DFT results

r²SCAN gives SrTaN2 (R-3m) an energy width of the hyperbolic regime of 0.13 eV, a C*_ab of 15, a lightness L* of 55, a CIELAB a* of 14, a b* value of -6 and a minimum ħω_p over polarizations of 4.17 eV.
r2SCAN+rVV10 gives monoclinic NaTiO(PO4) (Cc, #9) a D_calc of 3.40 g/cm³, an energy relative to the most stable decomposition products of -26 meV per atom and a crystal binding energy relative to isolated atoms of 5.83 eV per atom.
PET-OMAD, Reuss's bound at 300 K (on a structure that the potential relaxed and DFT didn't) predicts that tetragonal LiCuIn2S4 (I-4, #82) has a MLIP-predicted bulk modulus (Reuss average) at 300 K of 51 GPa.
r²SCAN gives hexagonal RbAu3 (P-62m, #189) a formation energy per atom of -0.24 eV per atom.
HSE06 gives K4O(O2) (C2/m) a computed min. direct gap of 3.78 eV.
r²SCAN gives rhombohedral LuHfC2 (R-3m, #166) a cell volume per atom of 13.4 A^3/atom.
r²SCAN predicts that SmCo2Ge2 (I4/mmm) (remark: 4f moments left out) has a magnetic moment of 0.00 μB per atom.
PBEsol gives cubic PaHfMo2 (Fm-3m, #225) a thermal pressure coefficient at 300 K (PBEsol) of 4.54 MPa/K and an abs(mean α_L) (PBEsol, 300 K) of 9.1 10⁻⁶/K.
HSE06+D3 gives 3R-ZrCl2 (R3m) a computed min. direct gap of 2.09 eV, a D_calc of 4.41 g/cm³ and an energy relative to the most stable decomposition products of -111 meV per atom.
HSE06 predicts that monoclinic Br2Cl (C2, #5) has a computed band-gap energy of 2.63 eV.
r²SCAN predicts that hexagonal perovskite BaNiO3 (remark: without LO-TO splitting) has a highest phonon wavenumber at q = 0 (without LO–TO splitting) of 648 cm^-1.
PBEsol predicts that LiHfS2 (R3m) has a formation energy per atom of -1.58 eV per atom.
r²SCAN predicts that SrYAgS3 (C2/m) has a computed Kane energy at the minimum direct band gap of 0.01 eV.
Measurements on Na2S (Fm-3m) find a static permittivity of 5. r2SCAN+rVV10 gives Na2S (P63mc) an ε(0) of 9.3.
r²SCAN predicts that tetragonal Ta2PdGe2 (I4/mmm, #139) has a formation energy per atom of 0.18 eV per atom.
r²SCAN predicts that RbThTeF3 (P3m1) has a magnetic moment of 0.00 μB per atom.
r2SCAN, of the electrons alone gives tetragonal KF3 (I4/mcm, #140) a refr. index of 1.579 and a Δn of 0.360.
r²SCAN gives tetragonal CeIrN (P42/mmc, #131) a cell volume per atom of 17.3 A^3/atom.
r2SCAN+rVV10 gives tetragonal Ag2CdTiS4 (I-4, #82) a formation energy per atom of -0.77 eV per atom.
In experiments on Ca2NH (Fd-3m), the volume is 16.28 Å³/atom (293 K, diffraction). r²SCAN gives rhombohedral Ca2NH (R-3m, #166) a cell volume per atom of 16.0 A^3/atom.
r2SCAN+D4 predicts that trigonal WMo2Se4S2 (P3m1, #156) has a CBM effective mass of 0.43 mₑ.
r2SCAN, of the electrons alone, at long wavelengths gives monoclinic LiBeBr3 (C2/c, #15) a Δn of 0.014 and a refr. index of 1.818.
r²SCAN gives Th3TlN (Pm-3m) a formation energy per atom of -0.75 eV per atom.
r2SCAN+rVV10 predicts that monoclinic BaAu2Sb2 (P21/m, #11) has a magnetic moment of 0.00 μB per atom.